First-principles data

Compound & Space group & Theory & Bulk modulus B_0 [GPa] & lab value \\
\hline
KLaFe(CN)6 (potassium lanthanum ferrocyanide) & P-31c & DFT-r2SCAN & 31 & - \\
La8ZnIn2 & C2/m & DFT-r2SCAN & 35 & - \\
Sr4Ga3Al & Pmm2 & DFT-r2SCAN & 32 & - \\
Sc3RuIn & Fmmm & DFT-r2SCAN & 78 & - \\
C8H8O4Zn & P-1 & r²SCAN+rVV10 & 18 & - \\
InPF6 & R-3m & DFT-r2SCAN & 18 & - \\
Tm3Rh3Ga8 intermetallic & Immm & DFT-r2SCAN & 108 & - \\
L12 titanium trialuminide & Pm-3m & DFT-r2SCAN & 116 & TiAl3 (tI8, I4/mmm): bulk modulus = 105.6 GPa (polycrystal, average of single-crystal constants) \\
AuSn intermetallic & P21/m & DFT-r2SCAN & 80 & - \\
K4CdCl6 (tetrapotassium cadmium hexachloride) & R-3c & r²SCAN+rVV10 & 22 & - \\
Mg4Pd2In5 intermetallic & P2/m & DFT-r2SCAN & 58 & - \\
strontium rhodium germanide (Sr2Rh3Ge) & R-3m & DFT-r2SCAN & 109 & - \\
iridium zirconium germanide (Ir2ZrGe) & Cmcm & DFT-r2SCAN & 222 & - \\
sulvanite copper niobium sulfide & P-43m & DFT-r2SCAN & 43 & - \\
Na2Ca(SO4)2 & C2/c & DFT-r2SCAN & 49 & - \\
MgIr2Ga intermetallic & P4/mmm & DFT-r2SCAN & 208 & - \\
TiZn2Ga & P4/mmm & DFT-r2SCAN & 118 & - \\
rubidium palladium uranium sulfide (Rb2Pd3US6) & Fmmm & DFT-r2SCAN & 30 & - \\
CsFeBP2O9H & P21/c & r²SCAN+U & 45 & - \\
Mn3ZnCaSi5O15 & P-1 & r²SCAN+U & 110 & - \\
C12H12Na2O14Rb2 & P-1 & r²SCAN+rVV10 & 23 & - \\
LaFe2Ga8 intermetallic & Pbam & DFT-r2SCAN & 88 & - \\
tetragonal strontium disilicide & - & DFT-r2SCAN & 58 & SrSi2 (SrSi2 type, P4332): bulk modulus = 50.3 GPa \\
tetragonal bismuth(III) oxychloride & - & r²SCAN+rVV10 & 61 & BiOCl (P4/nmm): bulk modulus = 54 GPa (nanostructure, high-pressure X-ray diffraction) \\